Simulation summary

When YAlN2 (11-20) in R-3m (6.4 Å thick) is calculated with HSE06, the calculated band gap is 2.28 eV.

We ran MACE-MPA-0+D3(BJ) (machine-learned potential) on a 2D sheet of brucite (MgH2O2) (1-layer-thick film) and found that its cleavage energy is 0.49 J/m2.

We ran SCAN on a neutral Li interstitial in SnSiO4 in P2 (36-atom cell) and found that its calculated widest gap near the Fermi level is 2.447 eV and its calculated gap between filled and empty levels is 0.000 eV.

We ran HSE06@PBE on α-cristobalite silica (100) (7.5 Å thick) and found that its calculated smallest direct gap is 7.609 eV. Experiment gives bulk SiO2 (P42/mnm) an optical gap of 8.75 eV (single crystal, 290 K, optical absorption threshold).

We ran vdW-DF-C09 on a neutral zinc monovacancy (VZn) in KZnP in P63/mmc (biaxial ε∥ = -1% on (0001), 24 atoms/cell) and found that its calculated widest gap near the Fermi level is 0.879 eV and its calculated gap between filled and empty levels is 0.000 eV.

We ran MACE-MPA-0+D3(BJ) (machine-learned potential) on ordered W0.5Mo0.5S2 in Pm and found that its volume is 17.7 Å³/atom.

We ran r2SCAN+rVV10 on Ti substituting for Nb (site 2 of 4) in Nb2AsP in P1 (1 in 12) (remark: doubtful: it includes the strain energy of another functional's geometry) and found that its substitution energy is -0.05 eV.

When ordered In0.25Ga0.75N (010) in Cm (6.5 Å thick) is calculated with PBEsol, the surface energy is 1.60 J/m2.

We ran r2SCAN+D4 on the (010) surface of AuAlAsBr in Cc (9.1 Å film) (remark: doubtful: it includes the strain energy of another functional's geometry) and found that its surface energy is 0.42 J/m2.

When TaWCO (11-20) in P3m1 (6.1 Å thick) is calculated with PBE, the ionization energy is 4.08 eV.

When GaBP2 (11-20) in P3m1 (3.5 Å thick) is calculated with PBEsol, the ionization energy is 5.59 eV.

We ran PBEsol on In5N2As3 (11-20) in R3m (5.9 Å thick) and found that its surface energy is 0.49 J/m2.

We ran SCAN on a 2D sheet of PbBrI in P3m1 (4 ML) (remark: doubtful) and found that its ionization energy is 7.14 eV.

We ran LDA on a neutral bismuth monovacancy (VBi) in a sheet of BiSbSe3 (35-site supercell) and found that its calculated widest gap near the Fermi level is 0.691 eV and its calculated gap between filled and empty levels is 0.000 eV.

We ran PBE+D3(BJ) on a substitutional bromine impurity at the selenium site (BrSe) (site 4 of 4) in Pt3S2Se4 in P3m1 (3.57% Br-doped) and found that its lattice constant a is 3.711 Å, its lattice constant c is 14.32 Å, its mean distance from the doped site to its 3 nearest neighbours is 2.608 Å and its change in volume per atom is 0.535 %.

We ran PBE on Li5Al4 in P-3m1 and found that its density of states within about 0.4 eV of the Fermi level is 0.164 states/eV per atom.